DFT results

| formula | space group | case | functional | remark | calculated Eg [eV] | measured |
|---|---|---|---|---|---|---|
| SnMgP2 | I-42d | start: r²SCAN | GW (G₀W₀@r2SCAN) | - | 2.3 | - |
| YGe3N5 | P2_1/c | - | r2SCAN meta-GGA | - | 2.5 | - |
| TiCaSrO4 | P4/nmm | - | HSE06 hybrid DFT | - | 3.5 | - |
| Bi2YSbTe6 | P2_1/m | - | r2SCAN+rVV10 | without spin-orbit coupling | 0.6 | - |
| clinoenstatite-type magnesium metagermanate | - | - | HSE06 hybrid DFT | - | 4.6 | MgGeO3 (Pbca): optical gap = 5.68 eV (polycrystal, 295 K, diffuse reflectance) |
| Zn2CoFeBa2As4 | P-4m2 | - | r2SCAN meta-GGA | - | 0.0 | - |
| GaHgMn2 | P4/mmm | - | r2SCAN meta-GGA | - | 0.0 | - |
| CaHfB2O6 | R3 | - | PBE0 | - | 7.7 | - |